Simulation summary

Pb3Se4 (lead selenide) (space group C2/m) was studied in DFT (r2SCAN) (remark: without LO-TO splitting), where its highest phonon wavenumber at q = 0 (without LO–TO splitting) equals 148 cm^-1. Within DFT (PBEsol), TlCu3O2 (thallium copper oxide) (space group P-3m1) (remark: doubtful: it relaxed to a cell whose proportions differ from the given one's by over 8%) is found to have a ΔH_f of -0.43 eV/atom. Ac2YTl3Te6 (actinium yttrium thallium telluride) (space group C2/m) was studied in hybrid DFT (HSE06), where its ΔH_f equals -1.30 eV/atom. CsH2N (space group Cm) ((100) biaxial strain, ε_∥ = +2%, ε_⊥ = 0) was studied in DFT (PBEsol), where its softest optical mode frequency at q = 0 (negative if unstable) equals 37.27 cm^-1, its mean electronic dielectric constant ε_∞ equals 2.905 and its static refractive index n(0) averaged over directions equals 1.704. Sr2CrNbO6 (strontium chromium niobium oxide) (space group C2/m) (at a pressure of 6 GPa) was studied in DFT (r2SCAN) (remark: not the ground state; without LO-TO splitting), where its highest phonon wavenumber at q = 0 (without LO–TO splitting) equals 862 cm^-1. Within BEEF-vdW, ordered Ta0.5Nb0.5Co2Al3 (space group I4/mmm) (+0.5% (100) biaxial strain) is found to have a density of states within about 0.4 eV of the Fermi energy of 0.544 states/eV per atom, a strain energy E_s of 0.527 meV per atom and a half-trace of the in-plane stress tensor (compression negative) of 1.421 GPa. CaLaPdCu intermetallic (space group F-43m) was studied in DFT (PBEsol) (remark: without LO-TO splitting), where its highest phonon wavenumber at q = 0 (without LO–TO splitting) equals 182 cm^-1. Within r²SCAN+rVV10, Nb3In intermetallic (space group P4/mmm) is found to have a density of states within about 0.4 eV of the Fermi energy of 0.603 states/eV per atom. Within DFT (PBEsol), CaCuSi3 (calcium copper silicide) (space group I4mm) is found to have a resistivity ρ at 300 K of 13.8 μΩ cm. Within DFT (PBEsol), MgMnCo2 intermetallic (space group P4/mmm) (-2.25% (001) biaxial strain) is found to have a net magnetization of 0.81 μB/atom. Hf2Mo intermetallic (space group I4/mmm) (constrained to the Nb2Mo lattice) was studied in DFT (PBEsol), where its density of states within about 0.2 eV of the Fermi energy equals 1.328 states/eV per atom, its mean carrier speed at the Fermi energy equals 3.773 10⁵ m/s, its direction-averaged Drude plasma frequency equals 6.092 eV, its basal-plane Drude plasma energy ħω_p equals 6.558 eV, its ħω_p,c equals 5.034 eV and its (ρλ)_avg over directions equals 6.120 10⁻¹⁶ Ω m². Within DFT (r2SCAN), In4GaSb5 (space group R3m) is found to have a V/N of 34.0 A^3/atom. MnP-type nickel monosilicide (-1% strain applied along the [100] axis) was studied in GFN1-xTB (tight binding) (remark: doubtful: it relaxed to a cell whose proportions differ from the given one's by over 8%), where its V/N equals 13.9 A^3/atom. In experiments on unstrained NiSi (Pnma), the volume is 12.15 Å³/atom (diffraction). Within BLYP, GaB2NP2 (space group P3m1) is found to have a directionally averaged hole effective mass (harmonic mean) of 0.380 m_e. Within B3PW91, ordered AlAs0.4Sb0.6 (space group Imm2) is found to have a calculated energy band gap of 1.86 eV. HfFeNiSi2 (hafnium iron nickel silicide) (space group I-4m2) (-2.4% strain applied along the [001] axis) was studied in PET-OMat-S (machine-learned potential), where its strain energy E_s equals 5.248 meV per atom and its uniaxial tensile stress (negative in compression) equals -5.221 GPa.